DFT results

- Mn₃B₄ in #71: r2SCAN+rVV10 Mn spin moment 2.44 μB [experiment: ordered moment 0.44 μB (powder, for Mn, Mn at 4(g) site, neutron diffraction)]
- Na2Mg(CO3)2 in R-3: DFT (LDA) calculated min. direct gap 4.64 eV
- disodium trititanate in #11: DFT-PBE formation enthalpy -2.77 eV atom⁻¹ [experiment: formation enthalpy -3482 kJ/mol, or -3.007 eV/atom (298 K, Kubaschewski's thermochemical tables)]
- gamma-lithium metaaluminate: DFT (LDA) average volume per atom 10.0 A^3/atom [experiment: volume 10.52 Å³/atom (diffraction)]
- GdAlO3 perovskite in Pnma: DFT-HSE06 Gd spin moment 6.88 μB [experiment: ordered moment 6.1 μB (for Gd, below 0.83 of the Néel temperature, neutron diffraction)]
- iron(II) orthogermanate in #227: HSE06+D3 (remark: D3 may have made this false) average volume per atom 10.5 A^3/atom [experiment: volume 10.63 Å³/atom (diffraction)]
- spinel silver(I) molybdate: revPBE+D3 (remark: D3 may have made this false) static dielectric constant ε_0 10.7 [experiment: static permittivity 8.08 (ceramic, microwave, sintered at 450 C)]
- europium(II) oxide in #225: BLYP stiffness matrix element C33 172 GPa, stiffness matrix element C44 54.9 GPa, stiffness matrix element C66 54.9 GPa [experiment: C44 54.2 GPa (78 K)]
- Li₂In₂GeSe₆ in #9, on the r2SCAN+rVV10 structure: DD-r2SCANH with spin-orbit coupling calculated min. direct gap 2.52 eV [experiment: band gap 2.3 eV (powder)]
- thenardite-type cadmium orthosilicate: DFT-HSE06 lattice parameter a 6.049 Å, b 9.883 Å, lattice parameter c 11.807 Å [experiment: a = 6.011 Å (single crystal, single-crystal X-ray diffraction, on the paper's own axes)]
- calcite-type ferric borate in #167: vdW-DF-cx Fe spin moment 3.67 μB [experiment: ordered moment 4.7 μB (for Fe, 77 K)]
- Fe₄O₅ in #63: HSEsol lattice parameter a 2.831 Å, b 9.766 Å, lattice parameter c 12.462 Å [experiment: a = 2.891, b = 9.802, c = 12.58 Å (orthorhombic, N=3 member, X-ray diffraction, on the paper's own axes)]
- Lu5Ge3 in P63/mcm: DFT-HSE06 formation enthalpy -0.86 eV atom⁻¹ [experiment: formation enthalpy -745 kJ/mol (give or take 0.023, at 298 K)]
- γ′-Fe4N in Pm-3m: PET-OMat (a learned potential that was trained on PBE), at its own relaxed structure and not DFT's average volume per atom 10.8 A^3/atom [experiment: Fe4N (P-43m): volume 10.89 Å³/atom (diffraction)]
- lanthanum copper oxyselenide in #129: DFT-PBE calculated min. direct gap 1.50 eV [experiment: band gap 2.8 eV (direct)]
- hexagonal WC in P-6m2: DFT-r2SCAN lattice parameter a 2.915 Å, lattice parameter c 2.838 Å [experiment: a = 2.9, c = 2.8 Å (hexagonal)]
- filled skutterudite CeFe₄P₁₂: PBE+D3 compression modulus 175 GPa [experiment: bulk modulus 162 GPa (filled skutterudite, high-pressure X-ray diffraction)]
- pyrite iron disulphide: RPBE compression modulus 143 GPa [experiment: bulk modulus 147 GPa (pyrite, single crystal, 298 K, derived from single-crystal elastic constants)]
- chromous orthosilicate in #70: HSE06+D3 (remark: D3 may have made this false; in its own antiferromagnetic order) net magnetic moment μ 0.00 μB/atom
- chalcopyrite zinc tin diphosphide in #122, on the r2SCAN structure: r2SCAN with independent particles and G0W0's gap clamped-ion dielectric permittivity ε(∞) 9.91 [experiment: electronic permittivity 8.08 (chalcopyrite, 300 K)]
- double perovskite Ba₂CoWO₆: DFT-r2SCAN lattice parameter a 8.104 Å [experiment: a = 8.108 Å (diffraction)]
- diiron phosphide in #189: r2SCAN+D4 lattice parameter a 5.768 Å, lattice parameter c 3.392 Å [experiment: a = 5.868, c = 3.457 Å (powder X-ray diffraction)]
- Ba₅(BO₃)₃F in #62: DFT-r2SCAN lattice parameter a 7.661 Å, b 14.905 Å, lattice parameter c 10.347 Å [experiment: a = 7.608, b = 14.83, c = 10.287 Å (293 K, diffraction, on the paper's own axes)]
- TbIG in #230: PBE+U stiffness matrix element C33 242 GPa, stiffness matrix element C44 68.6 GPa, stiffness matrix element C66 68.6 GPa